First-principles data

DFT (PBE) predicts that an atomically thin sheet of molybdic anhydride (-1% uniaxial strain in its plane, at right angles to a shortest lattice vector) has a calculated band gap of 1.72 eV. DFT (PBE) predicts that AgIn in P4mm (started as P4mm) has a calculated band gap of 0.00 eV. HSE06@PBE predicts that Sr₂HfPbO₆ in I4/m has a calculated band gap of 4.31 eV. DFT (PBEsol) gives Ga₃PSb₂ in Imm2 (on the lattice of Ga3PAs2) a calculated band gap of 0.20 eV. DFT (PBE) predicts that CoZnOS in P3m1 (-2.4% biaxial strain in the (0001) plane) has a calculated band gap of 0.00 eV. HSE06@PBE gives MgCdZn₄O₆ in P3m1 (+1% uniaxial strain along [1-100]) a calculated band gap of 1.79 eV. DFT (r2SCAN) predicts that silicon(IV) oxide in C2/c has a calculated band gap of 6.31 eV. As measured, SiO2 (amorphous, fused silica) has a band gap of 9.0 eV (298 K). PW91 gives SnSrTi₂O₆ in P4/mmm a calculated band gap of 1.59 eV. SCAN gives rock-salt scandium(III) nitride (+0.8% biaxial strain in the (001) plane) a calculated band gap of 0.30 eV. In the lab, unstrained ScN (rock salt, Fm-3m) shows a band gap of 1.2 eV (ARPES). HSE03 predicts that Tl₄Ga₄SSe₇ in Pm has a calculated band gap of 0.41 eV. mBJ gives Cd₂Zn₂TeSe₃ in Fmm2 a calculated band gap of 1.92 eV. DFT (r2SCAN) gives In₃PSb₂ in I4/mmm (at 3 GPa) a calculated band gap of 0.00 eV. DFT (PBEsol) predicts that magnesium monosulfide in P6₃mc has a calculated band gap of 3.32 eV. DFT-LDA predicts that TaV₂ Laves phase in Fd3̄m (+1.6% uniaxial strain along [111]) has a calculated band gap of 0.00 eV. Measurements on unstrained TaV2 (C-15, Fd-3m) find a band gap of 0 eV (a metal, no gap). TPSS predicts that ordered AlAs₀.₅Sb₀.₅ in P4̄m2 has a calculated band gap of 0.82 eV. hybrid DFT (HSE06) gives HfGe₂TiO₈ in C2/m (-2% biaxial strain in the (010) plane) a calculated band gap of 3.16 eV. hybrid DFT (HSE06) predicts that Sr₂TiN₂Br₂ in I4/mmm (at 10 GPa) has a calculated band gap of 1.01 eV. PBE+D2 predicts that Nb₆AlAs in Pm3̄ has a calculated band gap of 0.00 eV. DFT (PBEsol) predicts that TaVWN₃ in Amm2 has a calculated band gap of 0.00 eV. DFT (PBE) gives Sc₂InAlN₄ in R3̄m (+2.4% biaxial strain in the (0001) plane) a calculated band gap of 1.39 eV. GW (G₀W₀@PBE) gives ordered Mg₀.₅Zn₀.₅O in P4̄m2 (-3% biaxial strain in the (001) plane, other dimensions held) a calculated band gap of 4.12 eV. As measured, Mg0.5Zn0.5O (alloy) has a band gap of 4.5 eV (film). HSE06@PBE predicts that perovskite KMgF3 in Pm-3m (+3% uniaxial strain along [110], other dimensions held) has a calculated band gap of 9.29 eV. r²SCAN+rVV10 gives vanadium(III) nitride in P6₃/mmc (on the lattice of MoN) a calculated band gap of 0.00 eV. Measurements on unstrained VN (NaCl type, Fm-3m) find a band gap of 0 eV (a metal, no gap). DFT-LDA gives perovskite NaMoO₃ a calculated band gap of 0.00 eV.